crystal & symmetry & case & theory & remark & calculated band gap [eV] & measured \\
\hline
CaAu2SiS4 & I222 & on the lattice of SrAu2SiS4 & LDA & - & 1.40 & - \\
MnFe4Pt3Pd4 & Pmmm, #47 & +4.5% shear strain between [100] and [010] & HSE12s & not the ground state & 0.00 & - \\
La3B2C2N2 & C2/m & +1% biaxial strain in the (100) plane & WC & - & 0.00 & - \\
C26H10N4 & P-1, #2 & at 6 GPa & HSE06+D3(BJ) & doubtful: differences from other cells or methods may come from unequal k-meshes, smearings or other settings & 0.82 & - \\
Ba2Mg2AsSbF2 & P4mm & - & MGGAC & - & 1.93 & - \\
MgHfF6 & P-31c, #163 & - & HSE & - & 10.12 & - \\
SrIr2Si2 & I4/mmm, #139 & +3% uniaxial strain along [100], other dimensions held & r²SCAN+rVV10 & - & 0.00 & - \\
CuPt-ordered In2AsSb & R3m & at 4 GPa & r²SCAN & - & 0.00 & InAs0.50Sb0.50 (alloy, zinc blende, F-43m): band gap 0.11 eV (film, 5 K, magneto-infrared transmission) \\
MnFeSn2 & P4/mmm, #123 & - & PBEsol+DMFT & not the ground state & 0.00 & - \\
MgSn2O3 & P3m1, #156 & - & evGW0@PBEsol & - & 2.31 & - \\
C16H30Si2 & P-1 & at 2 GPa & HSE06+D3(BJ) & - & 4.71 & - \\
MnCoP & P-62m, #189 & on the lattice of MnRhP & HSE & - & 0.00 & - \\